Calculated properties

Measurements on unstrained PdCu4 (P42/m) find a = 5.826, c = 7.328 Å (diffraction). At the r2SCAN meta-GGA level, PdCu4 (P42/m) (-2.4% biaxial strain in the (001) plane) shows an a of 5.698 angstrom, a lattice constant c of 7.447 angstrom, a crystallographic density D_x of 9.908 g/cm^3, a mean nearest-neighbour (NN) spacing of 2.517 angstrom, a minimum first-shell coordination distance d_min of Pd of 2.552 angstrom and a maximum first-shell Pd–neighbour separation r_max of 2.675 angstrom.

At the PET-MAD-S 1.6 (machine-learned potential) level, PdTe5 (C2/m) (remark: doubtful: it relaxed to a cell whose proportions differ from the given one's by over 8%) shows an E_form of -0.14 eV per atom.

According to vdW-DF2, Zr8In4Cd3Ga (I4/mmm) has an electronic density of states near the Fermi level (within about 0.4 eV) of 0.769 states/eV per atom.

According to DFT (PBEsol), Sr2Ca2AsBiO (I4mm) (+1.5% biaxial strain in the (110) plane) has a V/N of 26.8 A^3/atom.

At the ωB97X level, TlYbSe2 (P6_3/mmc) shows a V/N of 29.3 A^3/atom.

According to r²SCAN+D4, C6H8N2O2 (P2_1/c) has a hole effective mass (harmonic mean over directions) of 2.876 m_e.

According to DFT (PBEsol), Sc3NbCo4 (P4/mmm) has a net magnetic moment μ of 0.20 μ_B/atom.

As measured, unstrained UAs2 (P4/nmm) has an ordered moment of 1.61 μB (for U, neutron diffraction). According to DFT (PBEsol), uranium diarsenide (UAs2) (Pnma) (+3.6% biaxial strain in the (100) plane) has an electronic density of states near the Fermi level (within about 0.4 eV) of 1.947 states/eV per atom, a spin polarisation near the Fermi level of 79.93 %, a highest spin moment of any atom of 1.762 μB, a strain energy E_s of 17.89 meV per atom and an average of the two in-plane principal stresses (tension taken as positive) of 3.733 GPa.

At the SG4 level, W2Co2NiRh (C2) (+1.6% biaxial strain in the (001) plane, other dimensions held) shows an electronic density of states near the Fermi level (within about 0.2 eV) of 1.093 states/eV per atom.

According to DFT (PBEsol), Bi2AlS4I (C2/m) (+2% biaxial strain in the (001) plane) has a median energy of optical transitions of 3.719 eV, a strain energy E_s of 4.899 meV per atom and an average of the two in-plane principal stresses (tension taken as positive) of 1.562 GPa.

At the MS-PBEl level, LiRu3C (Pm-3m) shows an electronic density of states near the Fermi level (within about 0.2 eV) of 1.261 states/eV per atom.

According to SevenNet-l3i5 (machine-learned potential), BaRu2Ga5 (Immm) (remark: doubtful: it relaxed to a cell whose proportions differ from the given one's by over 8%; without LO-TO splitting) has a highest optical phonon frequency at Γ of 264 cm^-1.

According to OFR2, YPd6Sb (P4/mmm) (-2.4% uniaxial strain along [001]) has an electronic density of states near the Fermi level (within about 0.2 eV) of 0.425 states/eV per atom.

According to r2SCAN meta-GGA, Sc2Pt8P (P4/mmm) (at 4.5 GPa) has an electronic density of states near the Fermi level (within about 0.4 eV) of 0.361 states/eV per atom.

According to DFT (PBEsol), Zr (Fm-3m) has an electronic density of states near the Fermi level (within about 0.4 eV) of 1.426 states/eV per atom and a highest Γ-point phonon frequency of the simulation cell of 187.2 cm^-1.

At the r2SCAN meta-GGA level, V2CrFe (Fm-3m) (remark: doubtful: a missing or small moment may come from starting with too little spin, or none) shows a crystallographic density D_x of 7.407 g/cm^3, a mean nearest-neighbour (NN) spacing of 2.481 angstrom, an a of 5.729 angstrom and a mean Cr-site bond distance (CN = 8) of 2.481 angstrom.

According to DD-RSH-CAM, LaLuGeN2O2 (P3m1) has a calculated smallest direct gap of 3.121 eV.

At the PET-OMat-S (machine-learned potential) level, Sc4RhCu2Ga (R-3m) shows a bulk modulus of 94 GPa.

According to MACE-MPA-0 (machine-learned potential), NaLiV2Se3S (C2/m) has a V/N of 18.5 A^3/atom.

At the GFN1-xTB (tight binding) level, ZrNbSe4 (P2/m) (+3% uniaxial strain along [001], other dimensions held) (remark: doubtful: it relaxed to a cell whose proportions differ from the given one's by over 8%) shows an electronic density of states near the Fermi level (within about 0.2 eV) of 1.292 states/eV per atom, a strain energy E_s of 4.501 meV per atom and a tension-positive uniaxial stress of 2.110 GPa.

According to r2SCAN meta-GGA, ordered Si0.5Sn0.5 (P6_3mc) (+2% biaxial strain in the (0001) plane) has a strain energy E_s of 10.09 meV per atom and an average of the two in-plane principal stresses (tension taken as positive) of 2.879 GPa.

At the PBEsol+SOC level, RuH3 (Pm-3m) shows a calculated VBM–CBM gap of 0.00 eV.

According to HSE06+D3, Al3GaGe4Se4 (Pm) has an a of 6.682 angstrom, a length of lattice vector b of 3.856 angstrom, a lattice constant c of 11.51 angstrom, a crystallographic density D_x of 4.319 g/cm^3 and a mean nearest-neighbour (NN) spacing of 2.432 angstrom.

According to r²SCAN+D3(BJ), nitrogen (N) (Pa-3) (remark: doubtful) has a mean nearest-neighbour (NN) spacing of 1.106 angstrom.